Simulation summary

When chalcopyrite-ordered Ga₂SbAs is calculated with r2SCANh, the atomic volume is 25.4 Å³ per atom. We ran r²SCAN on hexagonal lithium bromide (P6₃/mmc, #194) and found that its atomic volume is 20.5 Å³ per atom. When LiBr (Fm-3m) is measured, the volume is 20.81 Å³/atom (diffraction). We ran GGA-PBE on β-magnesium pyrophosphate and found that its atomic volume is 11.1 Å³ per atom. As measured, it has a volume of 10.69 Å³/atom (diffraction). When hexagonal As1 Sr1 (P6̄2m, #189) is calculated with r²SCAN, the atomic volume is 31.0 Å³ per atom. When orthorhombic Cs1 N3 O1 P2 (Imma, #74) is calculated with r2SCAN+rVV10, the atomic volume is 14.3 Å³ per atom. When monoclinic Ba1 Ca2 Cl6 (C2/c, #15) is calculated with r2SCAN+rVV10, the atomic volume is 27.2 Å³ per atom. We ran r²SCAN on tetragonal Hg1 Na1 Sb1 (P4/nmm, #129) and found that its atomic volume is 27.8 Å³ per atom. When Tl2InBSe6 (P1) is calculated with r2SCAN+rVV10, the atomic volume is 27.0 Å³ per atom. We ran GGA-PBE on TmIrPtB (P3212) and found that its atomic volume is 15.8 Å³ per atom. When monoclinic Be2 C1 N3 Rb1 (C2/c, #15) is calculated with r2SCAN+rVV10, the atomic volume is 14.2 Å³ per atom. We ran r2SCAN+rVV10 on monoclinic ditellurium bromide (Cm, #8) and found that its atomic volume is 34.4 Å³ per atom. Experiment gives Te2Br (Pnma) a volume of 31.98 Å³/atom (diffraction). When orthorhombic Cs2 Cu1 O3 (Cmcm, #63) is calculated with r2SCAN+rVV10, the atomic volume is 21.5 Å³ per atom. When tetragonal Ag1 Cu1 La2 Sb4 (P4̄m2, #115) is calculated with r²SCAN, the atomic volume is 26.1 Å³ per atom. When rhombohedral Al1 Co1 H2 O4 (R3̄m, #166) is calculated with r2SCAN+rVV10, the atomic volume is 7.5 Å³ per atom. We ran r²SCAN on orthorhombic Be1 Co2 Si1 Zr2 (Pmc2₁, #26) and found that its atomic volume is 14.0 Å³ per atom. We ran r²SCAN on rhombohedral Ag3 Al6 Zn3 Zr4 (R32, #155) (spin polarization neglected) and found that its atomic volume is 17.3 Å³ per atom.